Calculated properties

formula & space group & system & method & remark & result & lab value \\
\hline
ordered Sn0.5Ge0.25Si0.25 & P-6m2 & - & optB86b-vdW & - & mean density of states in a window of roughly ±0.4 eV centred on E_F 0.075 states/eV per atom & - \\
TiPt2 & - & (010) slab, about 8 Å thick, with palladium in place of the outermost platinum & r2SCAN & doubtful & mean density of states in a window of roughly ±0.2 eV centred on E_F 0.820 states/eV per atom & - \\
Ba4PbAt4 & - & (001) slab, ≈11-Å-thick layer with the outermost At substituted by Br, indices in the ordered crystal's lattice basis & PBEsol & - & mean nearest-neighbor separation 3.313 angstrom; thickness t measured between outermost atomic centres 7.853 angstrom; substituent–host NN distance in the slab 3.174 angstrom & - \\
NaInSe2 & R-3m & (11-20) facet, thickness t = 4.0 Å & PBE0@PBE & - & theoretical direct band gap 3.716 eV & - \\
SrEuAg2Cu2Ge4 & C222 & - & HSE06 & - & magnetization M 0.69 μ_B/atom & - \\
V3Zn2N & P4132 & neutral oxygen interstitial, 24 atoms per supercell & LDA & - & theoretical occupied-unoccupied gap 0.000 eV & - \\
ordered Mg0.25Hg0.25Zn0.5S & R3m & (11-20) facet, thickness t = 5.9 Å & HSEsol & - & theoretical direct band gap 3.101 eV & - \\
TiV2Ir & F-43m & niobium dopant on a vanadium site (next to 4 Ti and 4 V), 1 out of 16 & PBEsol & - & energy of substitution 0.21 eV & - \\
Ba2Ag2NiO2Se2 & I4/mmm & As substituting for Se, 1 in 8 & PBEsol & doubtful: it relaxed to a cell whose proportions differ from the given one's by over 8% & energy of substitution 1.47 eV & - \\
ordered Na0.5Li0.5BeAs & P-3m1 & (11-20) facet, thickness t = 5.7 Å & LDA & - & valence band maximum below the vacuum level 4.78 eV & - \\
Ca2Sn2AsP & P4mm & (110) surface, 8.9 Å film & BEEF-vdW & doubtful: it includes the strain energy of another functional's geometry & surface energy 0.45 J m-2 & - \\
tetragonal TlS & I4/mcm & (100) facet, thickness t = 3.8 Å & HSE06 & - & valence band maximum below the vacuum level 6.00 eV & - \\
Mg5Pd & P31m & neutral magnesium antisite on the palladium site, Mg-rich limit, 72-atom supercell & MACE-MPA-0 (machine-learned potential) & - & energy of formation 0.18 eV & - \\
SrW4O12 & Im-3m & neutral hydrogen interstitial, 34 atoms per supercell & r2SCAN & doubtful: the cell's symmetry or starting geometry may have kept it from a lower structure & mean density of states in a window of roughly ±0.4 eV centred on E_F 0.208 states/eV per atom & - \\
Rb2PdHg2Cl8 & C2/m & - & PBEsol+DMFT & - & largest screened d-shell local moment in the paramagnetic phase 0.035 Bohr magnetons; largest unscreened (instantaneous) d-shell local moment 0.807 Bohr magnetons & - \\
ordered In0.25Ga0.75N & P3m1 & neutral gallium vacancy (site 1 of 6), 48 atoms per supercell & DD-RSH-CAM & doubtful & theoretical max. energy gap near E_F 0.674 eV & In0.25Ga0.75N (alloy, wurtzite, P63mc): band gap 2.71 eV (film, spectroscopic ellipsometry) \\
Heusler FeCo2Ge & Fm-3m & titanium dopant on a germanium site, 1 out of 8 & PBEsol+DMFT & - & largest screened d-shell local moment in the paramagnetic phase 2.604 Bohr magnetons; largest unscreened (instantaneous) d-shell local moment 2.779 Bohr magnetons & - \\
epsilon-TaN & P-62m & lithium dopant on a tantalum site (6-fold site), 1 out of 18 & r2SCAN & - & mean density of states in a window of roughly ±0.4 eV centred on E_F 0.163 states/eV per atom & - \\
Ta2NbVN4 & P-6m2 & carbon dopant on a nitrogen site (next to 3 Ta and 3 V), 1 out of 16 & SCAN+rVV10 & doubtful: it includes the strain energy of another functional's geometry & energy of substitution 2.02 eV & - \\
chalcopyrite AgGaS2 & - & antimony dopant on a gallium site, 1 out of 8 & r2SCAN & - & a-axis length 5.765 angstrom; cell parameter along the c axis 10.66 angstrom; ⟨d⟩ from the doped site to its 4 NNs 2.625 angstrom; relative variation of the volume per atom 2.997 % & - \\
TaWV2S8 & P-6m2 & - & rVV10 & - & mean density of states in a window of roughly ±0.4 eV centred on E_F 0.391 states/eV per atom; spin polarization around the Fermi energy -25.44 %; largest atomic spin magnetic moment 0.824 Bohr magnetons & - \\
Sr2CoZnO2Se2 & Cm & fluorine dopant on an oxygen site (next to 1 Zn), 1 out of 8 & HSE06 & doubtful: it includes the strain energy of another functional's geometry & energy of substitution 0.04 eV & - \\
Ti2CAs & R-3m & (11-20) surface, 4.8 Å film & r2SCAN & - & surface energy 2.04 J m-2 & - \\
Al6BP7 & R3m & neutral P vacancy (site 4 of 7), 56-atom cell & RS-DDH & doubtful & theoretical max. energy gap near E_F 0.493 eV; net spin magnetization integrated over the cell 0.500 Bohr magnetons; largest atomic spin magnetic moment 0.040 Bohr magnetons & - \\
GaAl3N2SbAs & Cm & - & HSE06 & - & mean density of states in a window of roughly ±0.4 eV centred on E_F 0.206 states/eV per atom & - \\
ordered Na0.5Li0.5BeP & P-3m1 & - & MS1 & - & formation energy per atom -0.61 eV/atom & - \\
LiAlS2 & I-42d & - & PET-MAD-S 1.6 (machine-learned potential) & - & cell volume per atom 19.9 Å3/atom & - \\
SrRhGe2Si & I4mm & neutral Si vacancy, 45-atom cell & r2SCAN & - & mean density of states in a window of roughly ±0.4 eV centred on E_F 0.363 states/eV per atom & - \\
Zr5Ru & C2/m & (100) surface, 10.2 Å film & r2SCAN+SOC & - & mean density of states in a window of roughly ±0.2 eV centred on E_F 1.266 states/eV per atom & - \\
LaCoNiAs2 & I-4m2 & (100) surface, 4.1 Å film & SevenNet-0 (machine-learned potential) & - & surface energy 0.80 J m-2 & - \\
brownmillerite-type Ca2MnAlO5 & - & nitrogen dopant on an oxygen site (next to 2 Al), 1 out of 20 & r2SCAN & - & mean density of states in a window of roughly ±0.4 eV centred on E_F 0.075 states/eV per atom; spin polarization around the Fermi energy 99.94 %; net spin magnetization integrated over the cell 15 Bohr magnetons; largest atomic spin magnetic moment 3.337 Bohr magnetons & - \\
Ti2Pt3S5Se5 & P1 & tantalum dopant on a titanium site (next to 3 S and 3 Se), 1 out of 4 & HSE06+D3(BJ) & doubtful: it includes the strain energy of another functional's geometry & energy of substitution 1.28 eV & - \\